Formula & Symmetry & Case & Theory & Cell volume per atom [Å3/atom] & lab value \\
\hline
Cs$_4$Ta$_3$SbF$_{24}$ & R-3 & - & r2SCAN meta-GGA & 19 & - \\
Zr$_3$NiN & Cmcm & - & r2SCAN+rVV10 & 16 & - \\
Y$_2$BeO$_4$ & Pnma & - & r2SCAN meta-GGA & 13 & volume 12.98 Å³/atom (diffraction) \\
NaZr$_2$Te$_6$ & Pmm2 & - & r2SCAN+rVV10 & 30 & - \\
NaSr$_2$Ge$_2$N$_2$ & P2$_1$/m & - & r2SCAN+rVV10 & 22 & - \\
CaNiSi$_3$ & I4mm & - & r2SCAN meta-GGA & 16 & - \\
PtAu & R-3m & - & r2SCAN meta-GGA & 16 & - \\
ScZr$_2$O$_5$Br & Pmmn & non-spin-polarized & r2SCAN+D4 & 13 & - \\
K$_2$Na$_6$Ni$_3$Ga$_4$ & P-3m1 & - & r2SCAN meta-GGA & 30 & - \\
KSr$_2$SbS$_4$ & Cm & - & r2SCAN+rVV10 & 28 & - \\
BaGaGe & P3m1 & - & GGA-PBEsol & 27 & - \\
MgAs2O4 & P42/mbc & - & HSE06 hybrid DFT & 14 & - \\